Simulation summary

tetrataenite (FeNi), at 2 GPa; WC; net moment: 1.55 μB per atom [observed: FeNi (alloy, Fm-3m) at ambient pressure: saturation moment per atom = 1.64 μB (magnetic induction)]